When Zr6C5N (P-31m) is calculated with DFT (LDA) (remark: doubtful: it includes the strain energy of another functional's geometry), the energy of formation is -1.05 eV/atom.
We ran PET-MAD-S 1.6 (machine-learned potential) on ordered In₀.₅Al₀.₅Sb (R3m, rhombohedral) and found that its volume is 32.1 Å³/atom.
When MgZnCd2O4 (Amm2) is calculated with DFT (r2SCAN), the density is 5.361 g/cm³, the mean distance to the nearest neighbour is 2.018 Å, the lattice constant a is 3.398 Å, the lattice constant b is 8.724 Å, the lattice constant c is 7.911 Å and the mean distance from Zn to its 4 nearest neighbours is 1.986 Å.
We ran mBJ on SrPbHfTiO₆ (I4̄, tetragonal) and found that its calculated band gap is 3.20 eV.
When a HgZnSSe(112̄0) slab (R3m, rhombohedral) (d_slab = 4.1 Å) is calculated with DFT (PBEsol), the mean distance to the nearest neighbour is 2.341 Å, the distance between the film's outermost nuclei is 2.490 Å and the shortest distance between two atoms is 2.263 Å.
When FePtSi₂ (P2₁, monoclinic) is calculated with PET-OMat-S (machine-learned potential), the lowest optical phonon at the zone centre (negative if imaginary) is 65.31 cm⁻¹.
When RuNiSi2 (P4/mmm) is calculated with DFT (PBEsol), the density of states within about 0.2 eV of the Fermi level is 0.338 states/eV per atom, the mean Fermi velocity is 4.779 10⁵ m/s, the shear modulus (Hill average) is 81.20 GPa, the Young's modulus (Hill average) is 218.8 GPa, the elastic constant C11 is 352.9 GPa and the elastic constant C12 is 176.9 GPa.
When a NbPdSi(001) slab (Pnma, orthorhombic) (d_slab = 11.2 Å) is calculated with DFT (PBE), the mean distance to the nearest neighbour is 2.527 Å, the distance between the film's outermost nuclei is 9.671 Å and the shortest distance between two atoms is 2.429 Å.
When the (010) surface of TiTaGe2 (Amm2) (7.5 Å film) is calculated with DFT (PBE), the density of states within about 0.2 eV of the Fermi level is 0.779 states/eV per atom.
Measurements on NiPS3 (C2/m) find an ordered moment of 1.05 μB (monoclinic layered honeycomb, for Ni, quoted from earlier experiment). We ran DFT (r2SCAN) on nickel hexathiohypodiphosphate (C2/m, monoclinic) (remark: not the ground state) and found that its largest spin moment on one atom is 1.402 μB.
We ran DFT (LDA) on Mn on the Si site in ordered Ge₀.₇₅Si₀.₂₅ (P1̄, triclinic) (site fraction 1/8) and found that its net spin moment of the cell is 3 μB and its largest spin moment on one atom is 3.079 μB.
We ran PBE+D3(BJ) on NbMoW₂Te₈ (Pm, monoclinic) and found that its energy of formation is -0.21 eV/atom.
When a ThCr2Si2-type BaRh₂As₂(101) slab (d_slab = 7.7 Å) is calculated with DFT (r2SCAN), the mean distance to the nearest neighbour is 2.572 Å, the distance between the film's outermost nuclei is 6.627 Å and the shortest distance between two atoms is 2.352 Å.
When Si₃Ge₂Sn (Imm2, orthorhombic) is calculated with hybrid DFT (HSE06), the calculated smallest direct gap is 0.915 eV.
We ran DFT (LDA) on a neutral vacant O site (site 1 of 3) in ordered Hf₀.₂₅Ti₀.₇₅O₂ (Cmmm, orthorhombic) (24-atom supercell, referenced to the pure elements) (remark: doubtful: it includes the strain energy of another functional's geometry) and found that its defect formation energy is 5.06 eV.
When an ordered Ga₀.₈Al₀.₂As(100) slab (I4̄, tetragonal) (d_slab = 18.0 Å) is calculated with DFT (PBEsol), the surface energy is 0.99 J/m2.
When a Li₂AuP(0001) slab (P6₃/mmc, hexagonal) (d_slab = 3.9 Å) is calculated with r2SCAN+SOC, the ionization energy is 1.46 eV.
Experiment gives InN (P63mc) an electron affinity of 5.8 eV (approximate). When a cubic indium mononitride(110) slab (d_slab = 7.1 Å) is calculated with DFT (PBEsol), the electron affinity is 4.69 eV.
We ran EAM (force field) on FeCo₃PtNi₃ (P4mm, tetragonal) and found that its volume is 11.3 Å³/atom.
We ran DFT (PBEsol) on a nanosheet of vanadium(IV) selenide (P3̄m1, trigonal) (1L) and found that its density of states within about 0.2 eV of the Fermi level is 0.650 states/eV per atom, its spin polarisation near the Fermi level is -14.31 % and its largest spin moment on one atom is 0.392 μB.
When Pb substituting for Sn in KSnO3 (P4mm) (25% Pb) is calculated with DFT (r2SCAN), the lattice constant a is 3.805 Å, the lattice constant c is 5.845 Å, the mean distance from the doped site to its 5 nearest neighbours is 2.120 Å and the change in volume per atom is 2.419 %.
We ran DFT (PBEsol) on InGaPSb (R3m, rhombohedral) and found that its lattice constant a is 4.214 Å and its lattice constant c is 21.12 Å.
We ran DFT (PBE) on vanadium on the Ti site in geikielite (magnesium titanium trioxide) (R3̄, rhombohedral) (site fraction 1/8) and found that its net spin moment of the cell is 1 μB and its largest spin moment on one atom is 0.707 μB.
Experimentally, bulk Mg3P2 (Ia-3) has a band gap of 1.6 eV (approximate value). We ran DFT (PBEsol) on a trimagnesium diphosphide(112̄0) slab (P3̄m1, trigonal) (d_slab = 10.3 Å) and found that its calculated band gap is 0.81 eV.
We ran DFT (PBEsol) on Ge on the Si site in ZrBeSi (P6₃/mmc, hexagonal) (site fraction 1/8) and found that its lattice constant a is 3.726 Å, its lattice constant c is 7.142 Å, its mean distance from the doped site to its 3 nearest neighbours is 2.170 Å and its change in volume per atom is 0.460 %.
When As substituting for C in a sheet of C (1 in 32) is calculated with revPBE+D3(BJ) (remark: doubtful), the ionization energy is 4.17 eV.
When ordered Zn₀.₂₅Hg₀.₇₅S (P4̄3m, cubic) is calculated with WC (remark: doubtful: it includes the strain energy of another functional's geometry), the energy of formation is -0.32 eV/atom.
We ran LDA+SOC on La on the Ca site in C15 CaAl₂ (La doping level: 25%) and found that its density of states within about 0.4 eV of the Fermi level is 0.540 states/eV per atom.
When Al on the Si site (site 2 of 2) in α-trisilicon tetranitride (site fraction 1/12) is calculated with DFT (PBEsol), the substitution energy is 1.63 eV.
We ran vdW-DF-C09 on Ge₃Sn₂SiN₈ (Pm, monoclinic) and found that its energy of mixing from Ge3Si3N8 and Ge3Sn3N8 in the Pm structure is 18.48 meV/atom.
When a nanosheet of brucite-type H₂FeO₂ (1L) is calculated with vdW-DF, the net moment is 0.80 μB/atom.
We ran DFT (LDA) on a (110) film of PdHg (about 11 Å thick, with Zn for the outermost Hg) and found that its work function is 4.64 eV.